Crystal	Space group	Case	Theory	Result	experimental value
HfTiCN	R3m	-	r2SCAN+rVV10	average volume per atom 10.9 Å³/atom	-
Mg$_2$Zn$_3$SeS$_4$	Imm2	-	r2SCAN	mass per unit volume 3.51 g cm⁻³; formation energy ΔE$_{cp}$ relative to the most competing phases 23 meV per atom; cohesive energy E$_c$ 3.43 eV/atom	-
Cr$_2$SiB$_2$	Cmmm	-	r2SCAN	net magnetization 0.00 μ_B/atom	-
In$_4$Sn$_3$O$_{12}$	P$\bar{1}$	$\mathrm{I_{i}}$	r2SCAN, against HSE06's band edges	depth of the deepest CTL from the closest band edge 1.18 eV	-
Ti$_3$VAl$_2$N$_2$	P3m1	-	r2SCAN	ΔH$_f$ -1.18 eV/atom	-
NbO2	P21/c	-	HSE06	ΔH$_f$ -2.65 eV/atom	NbO2 (I41/a): formation enthalpy = -796.2 kJ/mol (298 K)
bismuthinite (Bi$_2$S$_3$)	Pnma	-	r2SCAN+rVV10	average volume per atom 26.8 Å³/atom	volume = 25.11 Å³/atom (diffraction)
RbSeS$_4$	P$\bar{1}$	-	HSE06	calculated direct band gap 1.84 eV; calculated E$_{gap}$ with SO coupling 1.78 eV	-
ThAl12	I4/mmm	-	r2SCAN	lowest E$_f$ (antisite pair) 2.93 eV	-
BaSr2Br6	P-31m	-	r2SCAN+rVV10	average volume per atom 39.2 Å³/atom	-
Y$_4$ScIn$_3$(AsO$_4$)$_8$	I$\bar{4}$2m	-	B3LYP	net magnetization 0.00 μ_B/atom	-
BiS2	C2/m	-	HSE06	calculated band gap 1.71 eV	band gap = 1.1 eV (monoclinic high-pressure phase, powder, UV-Vis-NIR spectroscopy)
IrCd$_7$In$_{16}$Ge$_8$As$_{32}$	Fmm2	-	r2SCAN+rVV10	average volume per atom 26.3 Å³/atom	-
CsYZnTe3	Cmcm	-	r2SCAN	net magnetization 0.00 μ_B/atom	-
Y15MnGe16O56	Cm	-	HSE06	calculated band gap 2.79 eV	-
Pt$_5$Al$_3$	Pbam	-	r2SCAN	average volume per atom 14.5 Å³/atom	-